Calculated properties

Crystal & Symmetry & Case & experiment & Theory & Remark & Result \\
\hline
Zr₂TiAu & P4/mmm, #123 & (100) plane strained biaxially by +0.8% & - & PBEsol & - & density of states within about 0.2 eV of the Fermi level 0.879 states/eV per atom; energy relative to the unstrained cell 1.363 meV/atom; mean in-plane stress, positive in tension 1.442 GPa \\
ZnCu₃ & Fm-3m, #225 & - & ZnCu3 (phase not stated): formation enthalpy = -30.1 kJ/mol, or -0.0781 eV/atom (298 K) & rSCAN & doubtful: it includes the strain energy of another functional's geometry & energy of formation -0.05 eV per atom \\
NbMoSi₄ & C2/m, #12 & pressure: 6 GPa & - & r2SCAN+D3(BJ) & - & theoretical band gap 0.00 eV \\
LaIr₅Al₂ & I4/mmm, #139 & - & - & PBEsol & - & bulk modulus 217 GPa \\
CsRbAg₂Se₂ & P4mm, #99 & in the CsRbNa₂Se₂ lattice & - & r2SCAN+D3(BJ) & without LO-TO splitting & top optical phonon 119 cm⁻¹ \\
SrNbNO₂ & I4cm, #108 & uniaxial strain ε = -1% along [110] & unstrained SrNbNO2 (perovskite, I4/mcm): band gap = 1.8 eV (powder, UV-vis diffuse reflectance spectroscopy) & r²SCAN & - & theoretical smallest direct gap 1.992 eV \\
CsAcSeTe & R3m, #160 & uniaxial strain ε = -1.6% along [0001] & - & PBEsol & without LO-TO splitting & top optical phonon 128 cm⁻¹ \\
GaAl₂N₃ & Immm, #71 & - & - & PET-OMAD-S (machine-learned potential) & - & energy of formation -0.97 eV per atom \\
RhPd & I41/amd & - & - & r2SCAN+SOC & - & density of states within about 0.2 eV of the Fermi level 1.635 states/eV per atom \\
strontium orthostannate & Cmce, #64 & pressure: 2.5 GPa & - & rigid-ion Morse (force field) & doubtful; without LO-TO splitting & top optical phonon 900 cm⁻¹ \\
CdHg₂ZnTe₄ & Amm2, #38 & - & - & Stillinger-Weber (force field) & - & volume 32.4 Å³ per atom \\
Mn2Ge & P63/mmc & +1.5% shear strain between [0001] and [11-20] & - & HISS & - & theoretical band gap 0.00 eV \\
Zr₆RuAlC₄ & P-6m2, #187 & - & - & LAK & - & density of states within about 0.4 eV of the Fermi level 0.330 states/eV per atom \\
CuSnBi & F-43m, #216 & pressure: 3 GPa & - & PET-OMAD-S (machine-learned potential) & without LO-TO splitting & top optical phonon 122 cm⁻¹ \\
MgTlBiCl6 & P312 & -2.4% biaxial strain in the (11-20) plane & - & r²SCAN & - & volume 30.4 Å³ per atom \\
Ti₃Ir₂NiZn₃ & P-62m, #189 & - & - & PBEsol & - & resistivity at 300 K 115.3 μΩ cm \\
Pt₆SnPb₅ & R32, #155 & (0001) plane strained biaxially by -0.75% & - & PET-MAD-S 1.6 (machine-learned potential) & - & lowest optical phonon at the zone centre (negative if imaginary) 56.21 cm⁻¹ \\
CaSnTeO6 & P312 & - & - & optPBE-vdW & without LO-TO splitting & top optical phonon 636 cm⁻¹ \\
RbYIn2F6 & R3 & at 6 GPa & - & HSE06 & - & theoretical band gap 4.03 eV \\
TaB₂F₈ & C2/m, #12 & - & - & HSE06+D3(BJ) & - & volume 14.0 Å³ per atom \\
TeSeO6 & R-3 & - & - & LDA & - & theoretical band gap 1.12 eV \\
La2WN4 & Fddd & - & - & TASK & - & mean electron mass 0.48 electron masses \\
zinc-blende gallium arsenide & - & - & volume = 22.59 Å³/atom (diffraction) & PBEsol+D3(BJ) & - & volume 22.4 Å³ per atom \\
Cs₅RbCl₂Br₄ & C2/m, #12 & - & - & PBEsol & - & static permittivity 6.3 \\